First-principles data

lutetium silver sulfide LuAgS₂ (I4₁/amd, No. 141), +1.6% biaxial strain in the (100) plane; r2SCAN; volume: 21.5 Å³/atom
indium aluminum antimonide InAlSb₂ (P3m1, No. 156), +2.4% biaxial strain in the (0001) plane; PBE; volume: 34.4 Å³/atom
Ge₂Si₅C₅ (Cm, No. 8); LDA (remark: doubtful: it includes the strain energy of another functional's geometry); formation energy: 0.60 eV/atom
AuSbPF (P3m1, No. 156); PET-MAD-S 1.6 (machine-learned potential) (remark: doubtful: it includes the strain energy of another functional's geometry); formation energy: -0.41 eV/atom
WTaCAl (R3m); MACE-MPA-0 (machine-learned potential); lowest optical phonon at the zone centre (negative if imaginary): 104.8 cm⁻¹
TaSnSe4 (P2/m), +4.5% uniaxial strain along [001]; PBE+D3(BJ); volume: 24.6 Å³/atom
tungsten aluminum boride WAl₂B₂ (Imm2, No. 44); PBEsol; density: 6.929 g/cm³; mean distance to the nearest neighbour: 2.032 Å; lattice constant a: 3.184 Å; lattice constant b: 7.117 Å; lattice constant c: 5.487 Å; mean distance from the W site to its 4 nearest neighbours: 2.292 Å
barium strontium titanium oxide BaSrTi₂O₆ (Imm2, No. 44); HSE06; calculated band gap: 3.42 eV [observed: Ba0.5Sr0.5TiO3 (alloy, Pm-3m): optical gap 3.96 eV (film)]
manganese iridium cobalt germanide Mn₂IrCoGe₂ (P-6m2, No. 187); AM05; formation energy: -0.18 eV/atom
B2 AlNi (Pm-3m, No. 221), at 1.5 GPa; LDA (remark: without LO-TO splitting); highest zone-center phonon: 314 cm-1
Pt; r2SCAN; density of states within about 0.2 eV of the Fermi level: 1.742 states/eV per atom; mean Fermi velocity: 4.293 10⁵ m/s; shear modulus (Hill average): 55.32 GPa; Young's modulus (Hill average): 155.4 GPa; elastic constant C11: 332.2 GPa; elastic constant C12: 242.4 GPa [observed: shear modulus 61 GPa (fcc), Young's modulus 170 GPa (fcc), C11 346.7 GPa (single crystal, 300 K), C12 250.7 GPa (cubic, single crystal)]
Ga₂PAs (R3m, No. 160); GW (G₀W₀@PBE); calculated smallest direct gap: 1.601 eV [observed: GaP0.5As0.5 (alloy, F-43m): smallest direct gap 2.04 eV (polycrystal, 1e+17 carriers per cm³, 300 K, electroreflectance)]
ZrNBr (Pmmn); PBE+D3(BJ); static dielectric constant: 16.7
barium calcium hafnium oxide BaCaHf₂O₆ (Pmm2, No. 25); r2SCAN; bulk modulus: 158 GPa
strontium zirconium hafnium oxide Sr₂ZrHfO₆ (Amm2, No. 38); HSE06@PBE; calculated band gap: 5.46 eV
ZnCd₃S₃Se (R3m, No. 160), +2.4% biaxial strain in the (10-10) plane; PET-OMat-S+D3(BJ) (machine-learned potential); lowest optical phonon at the zone centre (negative if imaginary): 47.98 cm⁻¹
La-Pt-In compound LaPt₄In (F-43m, No. 216), +1% biaxial strain in the (001) plane; PBEsol; volume: 18.7 Å³/atom
wurtzite InSb (P63mc); PET-OMAD-S (machine-learned potential); bulk modulus: 45 GPa [observed: InSb (F-43m): bulk modulus 46.7 GPa (298 K, from single-crystal elastic constants)]
B20 CoSi; PET-MAD-S 1.6 (machine-learned potential); longitudinal speed of sound in a polycrystal: 7.355 km/s; transverse speed of sound in a polycrystal: 4.176 km/s; elastic Debye temperature: 631.5 K [observed: Debye temperature 625 K (single crystal, from elastic constants, from measured low-temperature elastic constants)]
PtIrGeSi (Pm, No. 6), +1.2% biaxial strain in the (001) plane; PBE; longest distance from Si to its first shell of neighbours: 2.946 Å; strain normal to the (001) plane: -1.163 %
Mg2SnSiO6 (R3); SevenNet-0+D3(BJ) (machine-learned potential); lowest optical phonon at the zone centre (negative if imaginary): 190.0 cm⁻¹
BiCs₂SbO₄ (C2, No. 5), C2 order with 33% unlike pairs; PBE+D3(BJ) (remark: doubtful: it includes the strain energy of another functional's geometry); formation energy: -1.46 eV/atom
Ni-Ag-Al compound NiAgAl₂ (R-3m, No. 166); PBE (remark: doubtful: it includes the strain energy of another functional's geometry); formation energy: -0.21 eV/atom
scandium yttrium aluminum nitride Sc₃Y₂Al₃N₈ (Cm, No. 8), -2.4% biaxial strain in the (010) plane; r2SCAN; electron effective mass: 0.42 m_e